{"compound": "TiAl3-type Pd3In", "space_group": "I4/mmm", "method": "hybrid DFT (HSE06)", "elastic Debye temperature [K]": 270.4}
{"compound": "Y3ScO6", "space_group": "R-3, #148", "system": "+3% [0001] uniaxial strain", "method": "DFT (PBEsol)", "energy relative to the unstrained cell [meV/atom]": 4.887, "uniaxial stress, positive in tension [GPa]": 3.955}
{"compound": "Rh3Ni7", "space_group": "C2/m, #12", "method": "DFT (PBEsol)", "remark": "doubtful", "magnetic moment [μB per atom]": 0.6}
{"compound": "Zr2MnIn", "space_group": "P4/mmm, #123", "system": "external pressure of 7.5 GPa", "method": "hybrid DFT (HSE06)", "density of states within about 0.2 eV of the Fermi level [states/eV per atom]": 0.476, "spin polarisation near the Fermi level [%]": -14.67, "largest spin moment on one atom [μB]": 4.357}
{"compound": "Pd2AlSi", "space_group": "P2_1/c, #14", "method": "hybrid DFT (HSE06)", "density of states within about 0.4 eV of the Fermi level [states/eV per atom]": 0.185}
{"compound": "Mn3FeCo2Ni6", "space_group": "Pmm2, #25", "method": "hybrid DFT (HSE06)", "density of states within about 0.4 eV of the Fermi level [states/eV per atom]": 0.352, "spin polarisation near the Fermi level [%]": -49.09, "largest spin moment on one atom [μB]": 3.740}
{"compound": "BaSrCrSnO6", "space_group": "F-43m, #216", "system": "ε_biax = +1.5% in the (001) plane", "method": "DFT (r2SCAN)", "volume [Å³ per atom]": 13}
{"compound": "CO2", "space_group": "P4_2/mnm, #136", "system": "external pressure of 4 GPa", "method": "DFT-LDA", "volume [Å³ per atom]": 10, "observed": "CO2 (Pa-3) at ambient pressure: volume 14.82 Å³/atom (150 K, diffraction)"}
{"compound": "SnZnSi2O6", "space_group": "R3", "method": "TM", "remark": "doubtful: it includes the strain energy of another functional's geometry", "formation energy [eV per atom]": -2.2}
{"compound": "ordered BaMg2Zn0.5Cd0.5Au", "space_group": "P4mm, #99", "method": "v2-sregTM", "remark": "doubtful", "density of states within about 0.4 eV of the Fermi level [states/eV per atom]": 0.590}
{"compound": "BiSbAs2", "space_group": "R3m, #160", "method": "hybrid DFT (HSE06)", "remark": "doubtful: it includes the strain energy of another functional's geometry", "formation energy [eV per atom]": 0.0}
{"compound": "Lu2Cr2C3", "space_group": "C2/m, #12", "system": "ε_biax = -1.6% in the (100) plane", "method": "DFT (r2SCAN)", "longest distance from Lu to its first shell of neighbours [Å]": 2.510, "strain normal to the (100) plane [%]": 1.642}
{"compound": "VZr3Se5Te3", "space_group": "P3m1, #156", "system": "keeping the VPt3Se5Te3 lattice", "method": "rVV10", "mean distance to the nearest neighbour [Å]": 2.682, "mean distance from the Zr site to its 6 nearest neighbours [Å]": 2.742}
{"compound": "LaZn2GaAl", "space_group": "Imm2, #44", "system": "ε_biax = +0.5% in the (001) plane", "method": "rev-vdW-DF2", "density of states within about 0.2 eV of the Fermi level [states/eV per atom]": 0.304}
{"compound": "LN-type ZnTiO3", "method": "DFT (r2SCAN)", "volume [Å³ per atom]": 10}
{"compound": "AgAu5In4Sb4", "space_group": "P-1, #2", "system": "ε_biax = +1% in the (100) plane", "method": "DFT (PBEsol)", "density of states within about 0.4 eV of the Fermi level [states/eV per atom]": 0.384, "energy relative to the unstrained cell [meV/atom]": 1.251, "mean in-plane stress, positive in tension [GPa]": 0.915}